Computed values

SOGGA run on fluorite-type PtSn2 finished: density of states within about 0.4 eV of the Fermi level = 0.366 states/eV per atom
r2SCAN run on Pb4CdSTe4 (R-3m) finished: volume = 31.7 Å³/atom
PBEsol run on SrMg5In6, thin film exposing the (010) face, ~7 Å thick ({110} of the parent tetragonal lattice), outermost In replaced by Al finished: mean distance to the nearest neighbour = 3.055 Å, height between the outermost atoms = 4.831 Å, distance from a replaced site to the nearest atom of the rest of the film = 2.900 Å
HSE06 run on Sr2Ag, thin film exposing the (101) face, ~10 Å thick, outermost Sr replaced by Ba finished: work function = 2.37 eV
r2SCAN+SOC run on TiTaSb (I4/mmm, #139), (001) slab, 14.3 Å thick finished: work function = 3.51 eV
r2SCAN run on Rb2CdGe (Cmcm, #63), silicon-on-germanium substitution (Si_Ge), 1 out of 8 finished: substitution energy = 0.50 eV
EAM (force field) run on Zr4PtCu (I422) finished: shear modulus (Hill average) = 20.92 GPa, Young's modulus (Hill average) = 59.29 GPa, elastic constant C11 = 132.4 GPa, elastic constant C12 = 126.3 GPa, elastic constant C13 = 100.0 GPa, elastic constant C33 = 158.5 GPa
MACE-MPA-0 (machine-learned potential) run on vanadium(III) oxyfluoride (Pnma, #62), (001) slab, 10.3 Å thick finished: surface energy = 1.75 J/m2
r2SCAN run on MgYLuNi9 (R3m) finished: density = 8.441 g/cm³, mean distance to the nearest neighbour = 2.503 Å, lattice constant a = 4.853 Å, lattice constant c = 23.62 Å, mean distance from Y to its 15 nearest neighbours = 2.985 Å, mean distance from Lu to its 15 nearest neighbours = 2.878 Å
PBEsol run on V6Cr5Al (Immm) finished: density of states within about 0.4 eV of the Fermi level = 0.908 states/eV per atom, shear modulus (Hill average) = 68.87 GPa, Young's modulus (Hill average) = 187.2 GPa, Poisson's ratio (Hill average) = 0.359
r2SCAN run on CsCl-type OsAl finished: density of states within about 0.2 eV of the Fermi level = 0.614 states/eV per atom, mean Fermi velocity = 7.304 10⁵ m/s
r2SCAN run on BaZn2AlGe (I4mm, #107) finished: density of states within about 0.4 eV of the Fermi level = 0.307 states/eV per atom
r2SCAN run on Sc4TeSe3 (Pmmm), neutral Sc vacancy (site 1 of 3), 32-atom cell, from the pure elements finished: defect formation energy = -0.04 eV
PBEsol run on Fe3PtPd2 (Cmmm, #65), neutral palladium monovacancy (V_Pd), periodic cell with 36 atoms finished: mean outward shift of the defect site's first shell of neighbours = -0.047 Å, largest shift of a host atom = 0.061 Å
HSEsol run on Mg2HgZn2Se5 (I-4m2), (100) surface, 8.3 Å film finished: ionization energy = 6.13 eV
PBEsol run on ordered Mg0.4Cd0.6S0.6Se0.4 (R3m, #160), (11-20) slab, 6.2 Å thick finished: surface energy = 0.47 J/m2
PBEsol run on Co7Ag (P1) finished: density of states within about 0.4 eV of the Fermi level = 0.993 states/eV per atom, spin polarisation near the Fermi level = -60.35 %, largest spin moment on one atom = 1.662 μB
HSE06 run on In2GaP2As (Cm, #8), neutral phosphorus monovacancy (V_P) (site 1 of 4), relative to the pure elements, supercell of 36 atoms (remark: doubtful: it includes the strain energy of another functional's geometry) finished: defect formation energy = 3.30 eV
PBEsol run on BaNb7O9 (P4/mmm, #123), selenium-on-oxygen substitution (Se_O) (site 1 of 4), 1 out of 18 finished: density of states within about 0.4 eV of the Fermi level = 0.278 states/eV per atom
r2SCAN+SOC run on Ca4PdIn (C2/c, #15) (remark: doubtful: it includes the strain energy of another functional's geometry) finished: energy of formation = -0.47 eV/atom
r2SCAN+SOC run on SrMgPd2Ga (I-4m2) finished: density of states within about 0.4 eV of the Fermi level = 0.437 states/eV per atom
r2SCAN run on ordered Sc0.6Ga0.4N, thin film exposing the (001) face, ~8 Å thick ({110} of the parent cubic lattice) finished: calculated band gap = 0.18 eV
HSE06 run on MoCo8 (I4/mmm) finished: largest spin moment on one atom = 1.986 μB
r2SCAN run on Ru2CoNi2Al5 (P4mm, #99), neutral cobalt monovacancy (V_Co), relative to the pure elements, supercell of 40 atoms finished: defect formation energy = 1.23 eV
MACE-MPA-0 (machine-learned potential) run on silver indium selenide (Pna21, #33) finished: volume = 29.2 Å³/atom; vs experiment: AgInSe2 (I-42d): volume 27.00 Å³/atom (diffraction)
HSE06 run on ScMnAlS4 (Imma, #74), neutral scandium monovacancy (V_Sc), periodic cell with 28 atoms finished: calculated widest gap near the Fermi level = 0.634 eV, calculated gap between filled and empty levels = 0.000 eV, net spin moment of the cell = 0.999 μB, largest spin moment on one atom = 4.327 μB
HSE06 run on CaV2O5 (P21/m, #11) finished: calculated gap between filled and empty levels = 3.136 eV, largest spin moment on one atom = 0.701 μB
HSE06 run on Ga2PAs (P1), Sn substituting for Ga (site 3 of 4), under +2% of biaxial strain in the (010) plane ({110} on the underlying cubic axes), 1 in 16 (remark: doubtful: it includes the strain energy of another functional's geometry) finished: substitution energy = 2.04 eV
AM05 run on Y3IrNi2Al3 (P-62m, #189) finished: density of states within about 0.4 eV of the Fermi level = 0.774 states/eV per atom
r2SCAN+D3(BJ)-ATM+SOC run on Nb3W4Mo (P4mm, #99), (110) slab, 6.7 Å thick (remark: doubtful: it includes the strain energy of another functional's geometry) finished: surface energy = 3.35 J/m2
r2SCAN+rVV10 run on Sr3NiIrO6 (R-3c), neutral Ir interstitial, 44-atom cell, from the pure elements finished: defect formation energy = 3.53 eV
HISS+SOC run on HgZn2S2Se (P3m1, #156), (11-20) slab, 6.0 Å thick finished: ionization energy = 6.67 eV